Calculated properties

| formula | symmetry | system | functional | remark | result | measured |
|---|---|---|---|---|---|---|
| AlBN2 | P-4m2 | In dopant on an Al site, 1/8 substitution | DFT-PBE | doubtful: it includes the strain energy of another functional's geometry | substitution energy E_sub 4.85 eV | - |
| Hf2ZrCN2 | I4mm | - | DFT-r2SCAN | - | unit-cell parameter a 3.232 Å; lattice parameter c 13.79 Å | - |
| Sn2PbSi | Pmm2 | In dopant on a Pb site, x_In = 12.5% | DFT-PBEsol | - | density of states N(E) averaged over approximately EF ± 0.4 eV 0.150 states/eV per atom | - |
| LaScSi2O7 | C2 | N dopant on an O site (site 3 of 4), x_N = 14.3% | DFT-PBEsol | - | total spin magnetic moment of the cell 1 μB; maximum site-projected spin moment 0.692 μB | - |
| HfTiS2Se2 | Pm | - | PBE+D3(BJ) | - | unit-cell parameter a 5.853 Å; b 3.548 Å; lattice parameter c 6.144 Å | - |
| InGaNAs | P3m1 | (11-20)-oriented surface, 3.8 Å thick film | DFT-PBE | - | electron affinity 3.22 eV | - |
| Cs2Se3 | Cmc21 | - | DFT-PBE | doubtful | static k value 8.6 | - |
| Nb5CN4 | I4/m | - | DFT-PBE | - | density of states N(E) averaged over approximately EF ± 0.2 eV 0.387 states/eV per atom | - |
| LuScAsP | I-4m2 | - | LAK | - | computed E_gap 0.00 eV | - |
| WAsBr | Pm | - | rev-vdW-DF2 | - | formation energy from the elements -0.02 eV/atom | - |
| Ti2SiO6 | C2 | - | DFT-PBEsol | - | mean interatomic distance between silicon and its 4 nearest neighbouring atoms 1.630 Å; mean interatomic distance between titanium and its 4 nearest neighbouring atoms 1.805 Å | - |
| In2CO | P3m1 | (11-20)-oriented surface, 3.7 Å thick film | SevenNet-l3i5 (machine-learned potential) | - | γ_surf 0.81 J/m² | - |
| cuprostibite (Cu2Sb) | - | - | DFT-PBE | - | volume per atom 16.7 Å^3/atom | volume 16.28 Å³/atom (diffraction) |
| Ga4AlP2As3 | I-4m2 | (100)-oriented surface, 7.9 Å thick film | DFT (LDA) | - | electron affinity 4.26 eV | - |
| Al3P2As | P3m1 | (11-20)-oriented surface, 9.8 Å thick film | DFT (LDA) | - | valence band maximum below the vacuum level 5.72 eV | - |
| Co2NiAl | I4/mmm | Cd substituting for Al, 11.1% Cd | DFT-PBE | - | unit-cell parameter a 3.551 Å; lattice parameter c 7.377 Å; average distance from the dopant site to its 12 nearest neighbors 2.613 Å; per-atom volume change ΔV/V0 1.747 % | - |
| Cs2SeBr6 | Fm-3m | (111)-oriented surface, 18.5 Å thick film | HSE06@PBE | - | computed E_gap 2.78 eV | - |
| FeCoPtNi | P4mm | (110)-oriented surface, 3.7 Å thick film | DFT (LDA) | doubtful | density of states N(E) averaged over approximately EF ± 0.2 eV 1.164 states/eV per atom; maximum site-projected spin moment 2.833 μB | - |
| LiRuSn4 | I4/mcm | neutral Li on the Sn site, 24-site supercell, all Δμ = 0 relative to the elemental phases | SevenNet-l3i5 (machine-learned potential) | - | formation energy -0.18 eV | - |
| GeSnSi2O8 | P2/m | - | PBE+D3 | - | formation energy from the elements -2.01 eV/atom | - |
| HfZr3Se8 | P-3m1 | 2D sheet, 1-layer slab | PBE+D3(BJ) | - | mh* (harmonic average over directions) 0.172 mₑ | - |
| Ca8SCl15 | Cm | far pair | PBE+D3(BJ) | - | total spin magnetic moment of the cell 2 μB; maximum site-projected spin moment 0.612 μB | - |
| MgCdSn2O6 | R3 | - | DFT-r2SCAN | - | mass per unit volume 6.441 g/cm³; average nearest-neighbor distance 2.068 Å; unit-cell parameter a 5.394 Å; lattice parameter c 14.43 Å; mean interatomic distance between cadmium and its 6 nearest neighbouring atoms 2.346 Å; mean interatomic distance between magnesium and its 6 nearest neighbouring atoms 2.140 Å | - |
| MgTa2O6 | P42/mnm | (001) surface, 4.6 Å film | HSE06@PBE | - | computed E_gap 3.64 eV | MgTa2O6 (P42/mnm): optical gap 4.28 eV (at an unstated temperature, from the absorption edge in transmission, on a single crystal) |
| Ti4AgCu | P4/mmm | (110)-oriented surface, 6.2 Å thick film | optB88-vdW | - | density of states N(E) averaged over approximately EF ± 0.2 eV 1.760 states/eV per atom | - |
| InAl6 | - | (100) film, about 14 Å thick ({221} on the underlying cubic axes), with Ga for the outermost Al | DFT (LDA) | - | work function φ 4.30 eV | - |
| Pt3Al | I4/mcm | - | DFT (LDA) | - | density of states N(E) averaged over approximately EF ± 0.4 eV 0.516 states/eV per atom | - |
| Mg3ZnS3O | Amm2 | neutral missing Zn atom, 32-site supercell, all Δμ = 0 relative to the elemental phases | DFT-r2SCAN | - | formation energy 3.80 eV | - |
| Li2IrReO6 | R-3 | - | DFT (LDA) | doubtful: it includes the strain energy of another functional's geometry | formation energy from the elements -1.89 eV/atom | - |
| Ge2Sb2Te5 | Cm | - | DFT-PBE | - | unit-cell parameter a 13.68 Å; b 6.121 Å; lattice parameter c 9.653 Å | - |
| HfNi3 | R-3m | (0001)-oriented surface, 19.0 Å thick film | DFT-PBEsol | - | computed E_gap 0.00 eV | - |
| Mo | Im-3m | (001) surface, 9.4 Å film | DFT-r2SCAN | doubtful: it includes the strain energy of another functional's geometry | γ_surf 3.41 J/m² | Mo (Im-3m): mean surface energy 1.96 J/m² (solid-vapor, at the melting point) |